DFT results

HSE06 gives SrPtSn [P213] a D(E) averaged from about 0.4 eV below to about 0.4 eV above EF of 0.282 states/eV per atom.
r²SCAN gives LiCuAg3Zn4 [Imm2] a lattice parameter a of 3.957 Å, a unit-cell parameter b of 8.125 Å, a unit-cell edge length c of 8.217 Å, a ρ_calc of 8.242 g/cc, a mean distance to the closest neighbouring atom of 2.619 Å and a shortest bond length from Li to its first coordination sphere of 2.593 Å.
mBEEF gives NiPt4Al5 [P3m1] (with the lattice vectors of NiAg4Al5) a D(E) averaged from about 0.2 eV below to about 0.2 eV above EF of 0.431 states/eV per atom.
LDA gives Cs2TlCl5 [I4mm] a computed min. direct gap of 2.415 eV.
SevenNet-0 (machine-learned potential) gives NiPtSn8 [C222] an incompressibility of 56 GPa.
r2SCAN+D3(BJ) predicts that Pt5PdSe12 [C2/m] has a formation energy per atom of -0.42 eV/atom.
r²SCAN gives Al3BAs4 [Cm] (remark: doubtful: two programs disagree under PBEsol) a lattice parameter a of 12.82 Å.
HSE06 gives Cu4ZrS4 [I-42m] a computed band gap of 2.83 eV.
LDA gives bcc Fe (uniaxial strain ε = -1.6% along [111]) a net magnetic moment μ of 2.01 μB/atom. In the lab, unstrained Fe (bcc, Im-3m) shows a saturation moment per atom of 2.219 μB.
MACE-MPA-0 (machine-learned potential) predicts that LaMnAl6 [P4/mmm] has an incompressibility of 77 GPa.
PBEsol gives Sr2Sn2Bi [Cmmm] an atomic volume of 32.5 Å3/atom.
MVS gives SnZnSe2 [P63mc] an electron effective mass of 0.42 mₑ.
MACE-MPA-0 (machine-learned potential) gives UNiCu4 [F-43m] (remark: without LO-TO splitting) an ω_max(Γ) of 310 cm⁻¹.
PBEsol gives CaVO2 [C2/m] a max. atomic spin moment ms of 2.236 μ_B.
r2SCAN-L gives Rh2NiCuAl4 [Amm2] (at 10 GPa) a D(E) averaged from about 0.2 eV below to about 0.2 eV above EF of 0.369 states/eV per atom.
DSH predicts that BaPbF6 [R-3] has a computed band gap of 7.87 eV.
PBEsol+SOC predicts that UPdAs2 [P4/nmm] has a D(E) averaged from about 0.2 eV below to about 0.2 eV above EF of 1.279 states/eV per atom, a max. atomic spin moment ms of 0.987 μ_B and a maximum absolute local orbital moment of 1.675 μ_B. When UPdAs2 (P4/nmm) is measured, the ordered moment is 1.69 μB (for U, 8.7 K, neutron diffraction).
PBEsol predicts that FeCo2Ga4 [I4/mmm] has a net magnetic moment μ of 0.00 μB/atom.
HSE06 predicts that K3NbO2SeS [Cmc21] has a computed band gap of 3.94 eV.
mTASK predicts that C7H16F3NO3S [P-1] (under an applied pressure of 0.5 GPa) has a computed min. direct gap of 9.728 eV.
PET-OMat-S (machine-learned potential) predicts that MgIn2AlSn2 [Ibam] has an incompressibility of 39 GPa.
r²SCAN predicts that TaPd7 [I4/mmm] (biaxially strained by -1.5% in the (110) plane) has a D(E) averaged from about 0.2 eV below to about 0.2 eV above EF of 0.392 states/eV per atom, a strain-induced change in total energy of 7.565 meV/atom and a half-trace of the in-plane stress tensor (compression negative) of -5.294 GPa.
rev-vdW-DF2 gives GeSe [P63mc] an energy relative to the Pmma phase of 41.03 meV/atom.
r²SCAN predicts that RbPuCO5 [P63/mmc] (remark: doubtful) has a Voigt–Reuss–Hill shear modulus of 25.41 GPa, an E_Hill of 61.41 GPa, a C11 of 125.2 GPa, a C12 of 45.06 GPa, a C13 of 16.26 GPa and a C33 of 23.18 GPa.